Calculated properties

18H-SiC (P3m1) (+2% biaxial strain in the (11-20) plane) was studied in DFT (PBEsol), where its elastic strain energy equals 13.72 meV atom⁻¹ and its average in-plane stress (σ<sub>xx</sub> + σ<sub>yy</sub>)/2 (tensile > 0) equals 10.40 GPa.

Na<sub>2</sub>TeCl<sub>3</sub>Br<sub>3</sub> (R3m, No. 160) was studied in DFT (PBE), where its directional harmonic mean hole mass ⟨1/m<sub>h</sub>*⟩⁻¹ equals 1.704 m_e.

Within PET-OMAD-S+D3(BJ) (machine-learned potential), Ga<sub>2</sub>SeS (P-6m2, No. 187) (remark: without LO-TO splitting) is found to have a top zone-centre optical mode of 348 cm⁻¹. Experiment gives GaSe0.5S0.5 (alloy, layered hexagonal, P63/mmc) a highest zone-centre phonon of 340 cm⁻¹ (Raman spectroscopy).

Sr<sub>2</sub>KAsBr<sub>2</sub> (P-6m2, No. 187) was studied in PBE+D3(BJ), where its directional harmonic mean hole mass ⟨1/m<sub>h</sub>*⟩⁻¹ equals 1.005 m_e, its G<sub>Hill</sub> equals 14.24 GPa, its aggregate Young's modulus Y (VRH) equals 36.29 GPa, its elastic stiffness coefficient c<sub>11</sub> equals 45.97 GPa and its elastic stiffness coefficient c<sub>12</sub> equals 22.70 GPa.